First-principles data

HSE06 predicts that K2TlYO4 [P2/m] has a calculated band gap of 2.64 eV.

HSE06 predicts that Pa₂I₈Cl [No. 12] has a calculated band gap of 0.77 eV.

HSE06 predicts that CsRbTiSe₂S [No. 12] has a calculated band gap of 2.24 eV.

HSE06 predicts that CsRbFe2Se4 [C2] has a calculated band gap of 2.08 eV.

r2SCAN gives La₂₁Fe₈Si₇C₁₂ [No. 225] a calculated band gap of 0.00 eV.

HSE06 predicts that Sr₄CrRuO₈ [No. 65] has a calculated band gap of 1.89 eV.

HSE06 gives Rb₂ScPu₃O₁₂ [No. 5] a calculated band gap of 2.33 eV.

GW (G0W0@r2SCAN) predicts that TiOCl (titanium(III) oxychloride) [No. 59] has a calculated band gap of 1.83 eV. When it is measured, the band gap is 2.0 eV (orthorhombic FeOCl type, optical spectroscopy).

HSE06 gives Bi₂FeO₆ [No. 136] a calculated band gap of 0.00 eV.

HSE06 predicts that C₁₄H₁₅FO₃S [No. 2] has a calculated band gap of 4.36 eV.

r2SCAN+rVV10 gives Cs₈BeZr₆Br₂₀ [No. 225] a calculated band gap of 1.12 eV.

HSE06 predicts that Na3ZrF7 [Cm] has a calculated band gap of 8.59 eV.

r2SCAN predicts that ScMo₆S₈ [No. 1] has a calculated band gap of 0.00 eV. Experimentally, ScMo6S8 (Chevrel phase, R-3) has a band gap of 0 eV (a metal, no gap).

HSE06 predicts that C₁₈H₈F₁₆I₂N₄ [No. 2] has a calculated band gap of 3.24 eV.

HSE06 gives Sr2Bi4Ti5O18 [P1] a calculated band gap of 3.89 eV.

HSE06 gives MgPd6Au2 [C2/m] a calculated band gap of 0.00 eV.